[HSE06@PBE] SnO2 in P42/nmc, no. 137: calculated smallest direct gap = 2.231 eV; vs experiment: SnO2 (P42/mnm): band gap = 3.6 eV (n-type)
[PBEsol] Mn2Sb in P4/nmm, spins alternating (110) planes: volume = 15 Å³/atom; vs experiment: Mn2Sb (P4/nmm): volume = 18.17 Å³/atom (diffraction)
[PBEsol] TaMoSe4, isolated sheet, -2.4% biaxial strain in its plane: work function = 5.4 eV
[MEAM (force field)] Ni2Cu5 in R-3m, no. 166, +2.4% biaxial strain in the (0001) plane: volume = 12 Å³/atom
[PBE] 2H delafossite CuInO2: lowest optical phonon at the zone centre (negative if imaginary) = 35.03 cm⁻¹
[MS2] monoclinic Bi2O3 (remark: doubtful: it includes the strain energy of another functional's geometry): energy of formation = -1.2 eV/atom; vs experiment: formation enthalpy = -138 kcal/mol (298 K)
[PBEsol] vacancy-ordered double perovskite Cs2TeCl6, -1.5% uniaxial strain along [110], other dimensions held (remark: doubtful): hole mass (harmonic mean over directions) = 1.984 m_e
[vdW-DF-cx] rock-salt PbSe in Fm-3m, no. 225: calculated band gap = 0.4 eV; vs experiment: band gap = 0.26 eV (295 K, optical absorption edge)
[PBE+D3(BJ)] rhombohedral Sb, at 3 GPa: calculated band gap = 0.0 eV; vs experiment: Sb (amorphous) at ambient pressure: band gap = 0.1 eV
[PBE] pyrite-type IrTe2: volume = 23 Å³/atom; vs experiment: IrTe2 (C2): volume = 23.77 Å³/atom (100 K, diffraction)
[rev-vdW-DF2] HfPtS4 in P2/m, no. 10: density = 6.837 g/cm³, mean distance to the nearest neighbour = 2.451 Å, lattice constant a = 5.744 Å, lattice constant b = 3.601 Å, lattice constant c = 5.896 Å, β of the conventional cell = 92.11 °
[LAK] AgSbTeSe in R3m, no. 160, on the lattice of AuSbTeSe (remark: doubtful): density of states within about 0.2 eV of the Fermi level = 0.083 states/eV per atom
[PBEsol] TiO2 in P3221, no. 154, +1.5% biaxial strain in the (0001) plane: energy relative to the unstrained cell = 1.695 meV/atom, mean in-plane stress, positive in tension = 1.029 GPa
[PBEsol] ordered Ga0.5Al0.5N in P3m1, no. 156, P3m1 order with 50% unlike pairs: volume = 11 Å³/atom
[PBEsol] Ga3PAsSb in P3m1, no. 156: volume = 24 Å³/atom
[LDA] CsMnP in P4/nmm, no. 129, spins alternating (100) planes: net moment = 0.0 μB/atom
[PBEsol] MgCd3Te4 in Cm, +1.2% biaxial strain in the (010) plane: lattice constant a = 17.11 Å, lattice constant b = 4.516 Å, lattice constant c = 7.993 Å, density = 5.301 g/cm³, mean distance to the nearest neighbour = 2.804 Å, shortest distance from Cd to its first shell of neighbours = 2.809 Å
[PW91+U] NiO in R-3m, no. 166, +3% biaxial strain in the (0001) plane: largest spin moment on one atom = 1.746 μB; vs experiment: unstrained NiO (rhombohedral, R-3m): ordered moment = 2 μB (for Ni, neutron diffraction)
[PBE] TiSiC2 in P63mc, no. 186, on the lattice of NbSiC2: mean distance to the nearest neighbour = 1.975 Å, mean distance from the Ti site to its 4 nearest neighbours = 2.063 Å
[vdW-DF] KCNSe in Pbcm, no. 57: mean electron mass = 0.61 m_e
[PBEsol] InSb in Pmmn, no. 59, -2.25% uniaxial strain along [100] (remark: doubtful): mean Fermi velocity = 10.22 10⁵ m/s
[PBE] Lu3PbS4 in Pm-3m, no. 221: volume = 21 Å³/atom
[r2SCAN] Pt3Ni3P2 in P-4m2, no. 115 (remark: doubtful: it includes the strain energy of another functional's geometry): energy of formation = 0.0 eV/atom
[SevenNet-l3i5 (machine-learned potential)] Ta2As3 in C2/m, no. 12: volume = 19 Å³/atom
[PET-OMat-S (machine-learned potential)] ordered W0.5Mo0.5N in Imm2, no. 44: volume = 10 Å³/atom
[LDA] ordered NbAs0.25P0.75 in Cm, no. 8, +3% biaxial strain in the (001) plane: volume = 16 Å³/atom
[PBEsol] In4P2BiSb in Cm, no. 8: volume = 31 Å³/atom
[rev-vdW-DF2] ordered MoS0.5Te1.5 in P-3m1, no. 164, -0.75% biaxial strain in the (0001) plane: lattice constant a = 3.413 Å, lattice constant c = 27.40 Å, density = 7.289 g/cm³, mean distance to the nearest neighbour = 2.628 Å, shortest distance from Mo to its first shell of neighbours = 2.453 Å, longest distance from Mo to its first shell of neighbours = 2.726 Å
[PBEsol] L12 TiZn3: lattice constant a = 3.854 Å, density = 7.078 g/cm³, mean distance to the nearest neighbour = 2.725 Å, shortest distance from Zn to its first shell of neighbours = 2.725 Å, longest distance from Zn to its first shell of neighbours = 2.725 Å; vs experiment: a = 3.932 Å (diffraction)
[rSCAN] ReSTe in P-6m2, no. 187: density of states within about 0.2 eV of the Fermi level = 0.842 states/eV per atom
[PBEsol] Cu2AuIn in F-43m, at 4 GPa: lowest optical phonon at the zone centre (negative if imaginary) = 112.0 cm⁻¹
[PET-MAD-S 1.6 (machine-learned potential)] Y2InN3 in P-3m1: volume = 14 Å³/atom